formula & space group & system & measured & theory & polycrystalline longitudinal sound velocity [km s⁻¹] & aggregate shear-wave velocity V_S [km s⁻¹] & Debye characteristic temperature from elastic data [K] \\
\hline
NbN & P63mc & - & NbN (hexagonal epsilon-NbN, P63/mmc): longitudinal speed of sound 8.77 km/s (ceramic, 300 K, ultrasonic interferometry), transverse speed of sound 4.91 km/s (ceramic, 300 K, ultrasonic interferometry), Debye temperature 738 K (ceramic, 300 K, from elastic constants, ultrasonic interferometry) & DFT-PBE & 6.598 & 2.719 & 387.2 \\
KCdCl3 & Pm-3m & - & - & PET-OMAD-S (machine-learned potential) & 4.088 & 2.085 & 230.7 \\
ScPd3 & Pm-3m & lattice fixed to that of LaPd3 & - & PET-OMat-S (machine-learned potential) & 3.476 & 1.875 & 233.8 \\
B2 LaAg & - & - & Debye temperature 125 K (cubic, calorimetric) & PET-MAD-S 1.6 (machine-learned potential) & 2.885 & 1.054 & 118.2 \\